Simulation summary

compound  symmetry  system  method  remark  result  experiment
FePt2Li  P4/mmm  -  GGA-PBEsol  not the ground state  density of states within about 0.2 eV of the Fermi energy 0.758 states/eV per atom; Fermi-surface average of vF 3.585 10⁵ m/s; spin polarization near the Fermi level -53.55 %; Voigt–Reuss–Hill shear modulus 61.79 GPa; Hill Young's modulus EH 166.0 GPa; c11 261.3 GPa  -
PtPdAu2  P2/m  -0.75% uniaxial strain parallel to [100]  DFT-LDA  doubtful: the average over energy may be far from the value at the Fermi level itself, and can even change the other way  density of states within about 0.4 eV of the Fermi energy 0.623 states/eV per atom  -
HgHfCO  P3m1  -  MACE-MPA-0 (machine-learned potential)  -  ΔEf -0.64 eV atom⁻¹  -
Ga4PAs2Sb  R3m  +3% biaxial strain in the (0001) plane, other dimensions held  PET-OMAD-S (machine-learned potential)  -  strain energy per atom 18.17 meV/atom; avg. in-plane stress (+ = tension) 3.861 GPa  -
GaAlNP  P3m1  at 3 GPa  PBEsol0  doubtful: the run may have ended in a false, metastable or unconverged electronic or spin state  calculated minimum direct band gap 0.802 eV  -
LaMn3Si2  P6/mmm  -  SevenNet-l3i5 (machine-learned potential)  -  ΔEf -0.46 eV atom⁻¹  -
GeSiO4  P-3m1  -  optB88-vdW  -  ΔEf -1.96 eV atom⁻¹  -
Li2TaVO6  R3  -  PET-OMat-S (machine-learned potential)  -  cell volume per atom 10.3 A^3/atom  -
MoReS3Se  P3m1  -2% biaxial strain in the (0001) plane  PBE+D3(BJ)  -  density of states within about 0.2 eV of the Fermi energy 0.301 states/eV per atom; strain energy per atom 8.541 meV/atom; avg. in-plane stress (+ = tension) -4.372 GPa  -
Ba2TiMoO6  P4/mmm  -2.4% uniaxial strain parallel to [110]  GGA-PBEsol  -  average transverse strain 0.660 %  -
In2Ga3AlN6  P3m1  -  PET-OMAD-S (machine-learned potential)  -  cell volume per atom 12.6 A^3/atom  -
rutile NiF2  P42/mnm  -  PBE+U  -  maximum atom-resolved spin moment 1.810 Bohr magnetons  ordered moment = 2 μB (rutile, for Ni)
Cu2Al3  P-3m1  +0.8% (0001) biaxial strain  EAM (force field)  -  cell volume per atom 16.1 A^3/atom  -
InAlPAs  P3m1  -  GW (G0W0@PBE)  -  calculated minimum direct band gap 1.944 eV  -
InCu7O4  C2/m  +0.5% uniaxial strain parallel to [001]  MACE-MPA-0+D3(BJ) (machine-learned potential)  -  strain energy per atom 0.018 meV/atom; uniaxial stress (tension positive) 0.076 GPa  -
SrPbHfTiO6  Pmm2  -2.4% uniaxial strain along [100]  GGA-PBEsol  -  cell volume per atom 13.0 A^3/atom  -
ordered Si0.5Ge0.5  I-4m2  +3% uniaxial strain parallel to [110]  Tersoff (force field)  -  lowest optical-branch frequency at the BZ center (negative for an imaginary mode) 141.3 cm-1  -
ReMnAl2Pb2  P-4m2  on the lattice of ReMnAl2Sn2  GGA-PBEsol  -  magnetization M 0.45 Bohr magnetons per atom  -
ordered AlW0.5Mo0.5  C2/m  +2% (001) biaxial strain  PET-MAD-S 1.6 (machine-learned potential)  -  strain energy per atom 14.65 meV/atom; avg. in-plane stress (+ = tension) 7.465 GPa  -
BVO4  I-4  at 6 GPa  MS2  -  calculated minimum direct band gap 3.333 eV  -
ordered Sn0.125Ge0.125Si0.75  Pm  +0.75% uniaxial strain parallel to [010]  HSE06 hybrid DFT  doubtful: the step to a band edge, which was taken from another method's bands, may not hold here  calculated minimum direct band gap 0.959 eV  -
VTiCN  R3m  -  GFN1-xTB (tight binding)  -  cell volume per atom 8.8 A^3/atom  -
MoAl5  R-3c  -  EAM (force field)  doubtful: it relaxed to a cell whose proportions differ from the given one's by over 8%  cell volume per atom 17.0 A^3/atom  volume = 15.47 Å³/atom (diffraction)
TiNiAl2  Fm-3m  pressure: 4.5 GPa  RPBE  doubtful  maximum atom-resolved spin moment 0.895 Bohr magnetons  -
rutile-type SiO2  -  pressure: 1.5 GPa  GGA-PBE  doubtful  enthalpy difference with respect to the Fd-3m structure 98.73 meV/atom  -
ordered W0.5Mo0.5O3  P4mm  -  PET-OMAD-S (machine-learned potential)  without LO-TO splitting  highest optical phonon frequency at Γ 997 cm-1  -
GaPSe4  I-4  -3.6% biaxial strain in the (001) plane, other dimensions held  GGA-PBE  -  lowest optical-branch frequency at the BZ center (negative for an imaginary mode) 54.37 cm-1; ⟨ε∞⟩ 7.724; direction-averaged n(0) 2.779  -
LiPd2Pb  Fm-3m  -  GGA-PBEsol  -  calculated band gap Eg 0.00 eV  -
SnSSe  Cm  Cm atomic arrangement with 42% mixed pairs  SevenNet-l3i5+D3(BJ) (machine-learned potential)  -  cell volume per atom 24.4 A^3/atom  -
CoNiSi4  R-3m  +1% (0001) biaxial strain  CHGNet 0.3.0 (machine-learned potential)  -  strain energy per atom 1.857 meV/atom; avg. in-plane stress (+ = tension) 2.057 GPa  -
Sc4In4AlGaN10  Pm  -  GGA-PBEsol  -  calculated minimum direct band gap 1.728 eV  -
ordered Ga0.5Al0.5Sb  R3m  -  HSE06@PBE  -  calculated band gap Eg 0.62 eV  -